Computed values

Within PBE, HfZr<sub>2</sub>TiSe<sub>8</sub> (I-42m, no. 121) is found to have a mean atomic volume of 24.0 Å³ per atom.
Within PBE, Cr20Mn3P6 (Fm-3m) is found to have a magnetization M of 0.05 μB/atom.
Within r2SCAN+rVV10, MgGe<sub>2</sub>SiO<sub>5</sub> (P3m1, no. 156) is found to have a calculated direct gap E<sub>g</sub>,dir of 0.440 eV.
HfZr2TiS8 (R3m) was studied in PBEsol, where its density of states N(E) averaged over approximately E<sub>F</sub> ± 0.4 eV equals 0.314 states/eV per atom.
Cd<sub>2</sub>Zn<sub>3</sub>SeTe<sub>4</sub> (R3m, no. 160) was studied in Stillinger-Weber (force field), where its lowest q = 0 optical phonon frequency ν<sub>opt</sub> (minus sign if imaginary) equals 31.77 cm⁻¹.
Within PET-OMat-S+D3(BJ) (machine-learned potential), Si6GeSn5 (P3m1) (remark: without LO-TO splitting) is found to have a maximum zone-center phonon frequency (no LO-TO splitting) of 432 cm⁻¹.
GaLuO<sub>3</sub> (R-3, no. 148) was studied in PW91 (remark: doubtful: it includes the strain energy of another functional's geometry), where its heat of formation equals -2.63 eV atom⁻¹.
Within PBE, Ca<sub>3</sub>WO<sub>6</sub> (P2<sub>1</sub>/c, no. 14) is found to have a calculated bandgap of 3.15 eV. Experimentally, it has a band gap of 3.6 eV (powder, diffuse reflectance).
Hf2AlTiC4 (Pmmm) was studied in LAK, where its calculated bandgap equals 0.00 eV.
Within r2SCAN, CuBi (P63/mmc) (+3.6% uniaxial strain along [1-100]) is found to have a calculated bandgap of 0.00 eV. Experiment gives unstrained CuBi (NiAs type, P63/mmc) a band gap of 0 eV (a metal, no gap).
Within SevenNet-l3i5 (machine-learned potential), CoPtNi<sub>2</sub>Al<sub>4</sub> (I4/mmm, no. 139) (under biaxial strain of -1.5% in the (001) plane) is found to have an E<sub>strain</sub> of 1.110 meV atom⁻¹ and a mean in-plane stress σ<sub>∥</sub> (positive = tensile) of -0.857 GPa.
Within PBEsol, Cs<sub>2</sub>AuAlI<sub>6</sub> (P4/mmm, no. 123) (remark: doubtful: it includes the strain energy of another functional's geometry) is found to have a heat of formation of -1.18 eV atom⁻¹.
Sn<sub>3</sub>GeSi<sub>2</sub>N<sub>8</sub> (C2, no. 5) was studied in PET-OMAD-S (machine-learned potential) (remark: without LO-TO splitting), where its maximum zone-center phonon frequency (no LO-TO splitting) equals 903 cm⁻¹.
Within PBEsol, CdZnS<sub>2</sub> (P-4m2, no. 115) (+1% [110] uniaxial strain) is found to have a conduction-band effective mass of 0.15 m_0.
W<sub>3</sub>N<sub>8</sub> (Cmmm, no. 65) (under biaxial strain of -1% in the (100) plane) was studied in rev-vdW-DF2, where its calculated bandgap equals 0.00 eV.
CaBi<sub>3</sub> (Pm-3m, no. 221) was studied in LDA, where its mean atomic volume equals 28.7 Å³ per atom.